Calculated properties

Crystal; Space group; System; Method; Remark; Result; expt.
CdI2; -; two-dimensional (2D) nanosheet; HSE06 hybrid DFT; -; calculated band gap 3.53 eV; -
CoIr; P4/nmm, no. 129; P4/nmm-ordered, unlike-pair fraction 17%; DFT (PBE); -; net magnetic moment μ 0.87 μB/atom; -
PtNiGe2; P2_1/m, no. 11; under biaxial strain of +0.5% in the (001) plane; DFT (PBE); -; "distance from Ge to its farthest first-shell neighbor 2.881 Å; relative change in the (001) interplanar spacing -0.557 %"; -
ordered NiGe0.5Si0.5; P2_1/m, no. 11; under 2 GPa pressure; DFT (PBE); -; calculated band gap 0.00 eV; -
AgAl; R-3m, no. 166; under biaxial strain of +1.2% in the (0001) plane; DFT (PBEsol); -; "cell length a 2.955 Å; c-axis lattice parameter 13.07 Å; density 6.793 g/cc; average nearest-neighbor distance 2.768 Å; minimum first-shell coordination distance d_min of Ag 2.768 Å; distance from Ag to its farthest first-shell neighbor 2.955 Å"; -
WMoCrN3; R32, no. 155; -; HSE03; -; net magnetic moment μ 0.45 μB/atom; -
Zr2InS3; P-3m1, no. 164; -; MACE-MPA-0 (machine-learned potential); -; volume 21.3 Å³/atom; -
NaH2As3O9; P-1; -; r2SCAN meta-GGA; -; volume 11.6 Å³/atom; volume = 11.56 Å³/atom (diffraction)
Mo2Ru3; P-3m1, no. 164; under 10 GPa pressure; r2SCAN meta-GGA; -; "cell length a 2.703 Å; c-axis lattice parameter 22.21 Å; density 11.70 g/cc; average nearest-neighbor distance 2.648 Å; minimum first-shell coordination distance d_min of Mo 2.673 Å; distance from Mo to its farthest first-shell neighbor 2.900 Å"; -
TiWO5; Amm2, no. 38; -; DFT (PBE); -; E_f -2.44 eV/atom; -
LaYO3; C2/m, no. 12; under biaxial strain of -1% in the (001) plane; r2SCAN meta-GGA; -; "cell length a 13.44 Å; cell length b 3.797 Å; c-axis lattice parameter 6.581 Å; density 6.179 g/cc; average nearest-neighbor distance 2.295 Å; minimum first-shell coordination distance d_min of O 2.166 Å"; -
ordered W0.5Mo0.5O2; Cmmm, no. 65; -; DFT (PBEsol); -; "density 8.714 g/cc; average nearest-neighbor distance 1.963 Å; cell length a 6.966 Å; cell length b 6.994 Å; c-axis lattice parameter 2.690 Å; mean distance between the molybdenum site and the 6 closest atoms 2.019 Å"; -
MoFeB2; Pmc2_1, no. 26; -; r2SCAN meta-GGA; -; net magnetic moment μ 0.58 μB/atom; -
cubic Li3Bi; -; -; DFT (PBE); without LO-TO splitting; highest Γ-point phonon frequency 311 1/cm; -
Ce3ZrO8; C2/c, no. 15; under biaxial strain of +3.6% in the (010) plane; DFT (PBEsol); -; "distance from O to its farthest first-shell neighbor 2.841 Å; relative change in the (010) interplanar spacing -1.652 %"; -
NbPtTe4; P2/m; on the lattice of VPtTe4; PBE+D3(BJ); -; density of states N(E) averaged over approximately E_F ± 0.2 eV 0.644 states/eV per atom; -